Simulation summary

Hf2V2WO12 in Pbcn by r2SCAN meta-GGA => enthalpy of formation -2.93 eV/atom
Be2GeN2 in Cmc2_1, no. 36, temperature: 300 by HSE06 hybrid DFT => κL,c (300 K, BTE, HSE06) 84.43 W/m-K, ΔκL/κL from natural to isotopically pure composition (HSE06, 300 K) 10.1 %
Rb2Te2 in P-62m by HSE06 hybrid DFT => theoretical Eg 1.20 eV
antimony sulfide in R-3m, no. 166 by r2SCAN meta-GGA => high-frequency relative permittivity 15.83; vs expt.: Sb2S3 (Pnma): electronic permittivity 9.5 (along c, 320 K, infrared reflectance)
LiTi2N3 in Immm, no. 71, (010)-oriented surface by r2SCAN meta-GGA => valence band maximum below the vacuum level 4.56 eV
Cu2ZnSiTe2S2 in C2, no. 5 by r2SCANh => theoretical Eg 1.77 eV
Ni5Al6O14 in Pmma, no. 51 by HSE06 hybrid DFT => theoretical Eg 4.72 eV
monoclinic lanthanum niobate by r2SCAN meta-GGA => mass per unit volume 5.85 g/cc, E_compound − E_competing phases -84 meV/atom, atomisation energy per atom 7.05 eV/atom; vs expt.: density 5.906 g/cm³ (monoclinic, powder, X-ray density, XRD unit cell)
titanium triselenide in P2_1/m, no. 11 by r2SCAN+rVV10 => G 23 GPa, Young modulus 57 GPa
Ag2PdO3 in Cm, no. 8, (010)-oriented surface by r2SCAN meta-GGA => E_surf 1.10 J/m²
Tc7C in R-3, no. 148, spin-orbit: if heavy by anisotropic Eliashberg theory in r2SCAN => anisotropic Eliashberg Tc (r2SCAN, with any spin-orbit correction) 22.0 K
Li3GeSb3Te7 in R3, no. 146 by r2SCAN meta-GGA => magnetization M 0.00 μ_B/atom
FeCoSi2 in P2_1, no. 4 by r2SCAN meta-GGA => incompressibility 233 GPa
PtSnS4 in P-3m1 by r2SCAN+rVV10 => enthalpy of formation -0.47 eV/atom
rutile stannic oxide, temperature: 300, grain: 20 by HSE06 hybrid DFT => κL,c (300 K, BTE, HSE06) 61.27 W/m-K; vs expt.: thermal conductivity 98 W/(m K) (along c, 300 K)
Mg2SeS in P-4m2, no. 115, temperature: 300 by Boltzmann equation in the hybrid HSE06 => average κL at 300 K (HSE06, BTE) 19.63 W/m-K, HSE06-BTE phonon thermal conductivity at 300 K, minimised over all directions 16.54 W/m-K, max-to-min anisotropy ratio of the phonon thermal conductivity at 300 K from HSE06 BTE calculations 1.28, HSE06 mean relative line width of the phonon modes at 300 K from the Peierls-Boltzmann equation 0.73 %
iron tetrafluoride in I4_1md, no. 109, (110)-oriented surface by r2SCAN meta-GGA => valence band maximum below the vacuum level 9.54 eV
TaNb6Al in Pmm2, (012) surface by r2SCAN meta-GGA => E_surf 2.37 J/m²
Zr4O7(O2) in P1, no. 1 by an independent-particle absorption spectrum (r2SCAN, shifted to G0W0's gap) => theoretical optical absorption edge minus bandgap 0.08 eV, birefringence at 230 nm 0.118, n at 230 nm 2.52
As3Se2 in R-3m by r2SCAN meta-GGA => r2SCAN square-wire resistivity ρ (w = 8 nm, T = 300 K, any SOC correction included) 80.7 μΩ-cm, electron Drude lifetime τD at T = 300 K from r2SCAN, with spin–orbit correction if any 7.5 fs, r2SCAN Ziman electron-phonon resistivity at 77 K, SOC-corrected where applicable 13.70 μΩ-cm, ħω_p (r2SCAN, incl. any SOC correction) 3.09 eV, temperature coefficient of the phonon-limited resistivity at 300 K (r2SCAN, with any spin-orbit correction) 0.347 % per K, ρ_max/ρ_min over directions (r2SCAN, SOC-corrected where applicable) 1.96
PrRe2Al2C in P4/mmm, (001) surface, another cut by r2SCAN meta-GGA => E_vac − EF 2.93 eV
RuPo2 in Pnnm, no. 58 by r2SCAN meta-GGA => magnetization M 0.00 μ_B/atom
Cu2SiTe3 in Cmc2_1, no. 36 by r2SCAN+rVV10 => G 29 GPa, Young modulus 74 GPa
BaThTe3 in Cmcm, temperature: 300 by Boltzmann equation in PET-MAD, on a structure that the potential relaxed and DFT didn't => proportion of lattice thermal conductivity due to interband phonon tunnelling at 300 K (Boltzmann transport, machine-learned interatomic potential) 5.00 %, four-phonon scattering fraction for heat-carrying phonons at 300 K (BTE, MLIP) 12.0 %, MFP below which phonons contribute 50% of κ_lat at 300 K (ML potential, BTE) 14.9 nm, phonon thermal conductivity along a at 300 K from the BTE with MLIP force constants 2.39 W/m-K, phononic thermal conductivity κph parallel to the crystallographic b axis at 300 K from the BTE with a machine learning potential (MLP) 0.92 W/m-K, c-axis phonon thermal conductivity κph at T = 300 K (Boltzmann transport equation, MLFF) 1.96 W/m-K